Simulation summary

Hf<sub>2</sub>ZrNbO<sub>8</sub> in Pmm2, (001)-plane biaxial strain: +1.5% by revTPSS (remark: doubtful) => density of states within about 0.4 eV of the Fermi energy 0.249 states/eV per atom
InMn<sub>2</sub>AlSn<sub>2</sub> in P4mm, FM by PBE => density of states within about 0.4 eV of the Fermi energy 0.613 states/eV per atom, spin polarization near the Fermi level -18.48 %, maximum site-projected spin moment 2.897 μ_B
Fe<sub>2</sub>PCl in P4mm, constrained to the Mn<sub>2</sub>PCl lattice by PBE => density of states within about 0.4 eV of the Fermi energy 1.094 states/eV per atom, maximum site-projected spin moment 1.919 μ_B
Ti<sub>7</sub>Ag<sub>3</sub>Al<sub>4</sub> in P4mm by PBEsol => density of states within about 0.4 eV of the Fermi energy 1.011 states/eV per atom
vanadium ditelluride, two-dimensional crystal by RPBE => density of states within about 0.4 eV of the Fermi energy 0.702 states/eV per atom, spin polarization near the Fermi level 3.81 %, maximum site-projected spin moment 0.736 μ_B
palladium diselenide in Pa-3, (110)-plane biaxial strain: +1.5% by r²SCAN => density of states within about 0.4 eV of the Fermi energy 0.565 states/eV per atom, strain energy 2.742 meV/atom, avg. in-plane stress (+ = tension) 1.444 GPa
GeInGa3Te7 in P3m1, on the lattice of GeBiGa3Te7 by rVV10 => density of states within about 0.4 eV of the Fermi energy 0.497 states/eV per atom
Si6O in P-31c, on the lattice of Ge6O by WC => density of states within about 0.4 eV of the Fermi energy 0.438 states/eV per atom
Ti<sub>2</sub>SiGe<sub>3</sub> in Pc by PBEsol => density of states within about 0.4 eV of the Fermi energy 0.355 states/eV per atom, E − E(C2 ordering) -3.453 meV/atom
FeCoO2 in P-3m1 by r²SCAN => density of states within about 0.4 eV of the Fermi energy 0.772 states/eV per atom, spin polarization near the Fermi level -96.42 %, maximum site-projected spin moment 3.752 μ_B
manganese disulfide in Pa-3, spin polarization neglected by LDA (remark: doubtful) => density of states within about 0.4 eV of the Fermi energy 1.217 states/eV per atom
NbW<sub>2</sub>MoS<sub>8</sub> in P3m1, (0001)-plane biaxial strain: -2% by GFN1-xTB (tight binding) => density of states within about 0.4 eV of the Fermi energy 0.254 states/eV per atom, strain energy 8.629 meV/atom, avg. in-plane stress (+ = tension) -4.325 GPa
Hf<sub>2</sub>Se<sub>3</sub>Te in P-3m1 by r2SCAN+D3(BJ) (remark: doubtful) => density of states within about 0.4 eV of the Fermi energy 0.115 states/eV per atom
ZrTiNb<sub>4</sub>N<sub>6</sub> in C2, 6 GPa by PBEsol => density of states within about 0.4 eV of the Fermi energy 0.395 states/eV per atom
germanium carbide in Pm by rSCAN => density of states within about 0.4 eV of the Fermi energy 0.196 states/eV per atom
MgV<sub>2</sub>O<sub>4</sub> in Imma, shear strain of +4.5% between the [100] and [001] directions by PBE => density of states within about 0.4 eV of the Fermi energy 0.427 states/eV per atom, spin polarization near the Fermi level 92.39 %, maximum site-projected spin moment 2.039 μ_B, strain energy 5.608 meV/atom, shear component of the stress tensor 3.727 GPa; vs experiment: unstrained MgV2O4 (tetragonally distorted spinel, I-4m2): ordered moment = 0.47 μB (for V, neutron diffraction)
CsW<sub>2</sub>N<sub>6</sub> in Fd-3m by AM05 => density of states within about 0.4 eV of the Fermi energy 1.007 states/eV per atom
FeCo<sub>6</sub>Pt<sub>7</sub> in P4/mmm, 10 GPa by PBE => density of states within about 0.4 eV of the Fermi energy 1.105 states/eV per atom, spin polarization near the Fermi level -54.92 %, maximum site-projected spin moment 2.904 μ_B
Ba2YCu3O8 in P4/mmm, -3% biaxial strain in the (001) plane, other dimensions held by PBE (remark: doubtful) => density of states within about 0.4 eV of the Fermi energy 0.461 states/eV per atom
TaMo<sub>3</sub>S<sub>8</sub> in Imm2, +4.5% (010) biaxial strain, out-of-plane dimension fixed by LDA => density of states within about 0.4 eV of the Fermi energy 0.267 states/eV per atom, strain energy 58.34 meV/atom, avg. in-plane stress (+ = tension) 11.15 GPa
Mo8N5 in Cmmm by PBE => density of states within about 0.4 eV of the Fermi energy 0.490 states/eV per atom
HfTaNbN<sub>3</sub> in Cm, shear strain of +1.12% between the [001] and [010] directions by PBE => density of states within about 0.4 eV of the Fermi energy 0.321 states/eV per atom, strain energy 0.720 meV/atom, shear component of the stress tensor 1.872 GPa
Ti3Mo3Si5 in Cm by PBE => density of states within about 0.4 eV of the Fermi energy 0.642 states/eV per atom
HfNbSi<sub>2</sub>O<sub>8</sub> in P2, -3.6% strain along the [100] axis, no transverse cell relaxation by PBEsol (remark: doubtful: the average over energy may be far from the value at the Fermi level itself, and can even change the other way) => density of states within about 0.4 eV of the Fermi energy 0.304 states/eV per atom
SnZn<sub>6</sub>O<sub>7</sub> in Imm2 by PBE (remark: doubtful) => density of states within about 0.4 eV of the Fermi energy 0.044 states/eV per atom
manganese gallium nitride in Pm-3m, spin polarization neglected by r²SCAN => density of states within about 0.4 eV of the Fermi energy 1.315 states/eV per atom
Ir<sub>5</sub>B<sub>4</sub> in P6<sub>3</sub>/mmc, (0001)-plane biaxial strain: +3% by WC => density of states within about 0.4 eV of the Fermi energy 0.407 states/eV per atom
ZrW<sub>5</sub>N<sub>6</sub> in P-31m by PW91 => density of states within about 0.4 eV of the Fermi energy 0.436 states/eV per atom
MnFeNi<sub>2</sub> in Pmmm by revPBE => density of states within about 0.4 eV of the Fermi energy 0.902 states/eV per atom, maximum site-projected spin moment 2.883 μ_B
ZrTi<sub>6</sub>N<sub>7</sub> in C2/m, (001)-plane biaxial strain: -0.8% by vdW-DF-cx => density of states within about 0.4 eV of the Fermi energy 0.410 states/eV per atom
Li<sub>2</sub>Fe<sub>2</sub>PAs in P4mm, spin polarization neglected by LAK => density of states within about 0.4 eV of the Fermi energy 0.476 states/eV per atom
TaNbC2 in P-6, +2.4% biaxial strain in the (0001) plane by r²SCAN => density of states within about 0.4 eV of the Fermi energy 0.469 states/eV per atom, strain energy 15.08 meV/atom, avg. in-plane stress (+ = tension) 8.537 GPa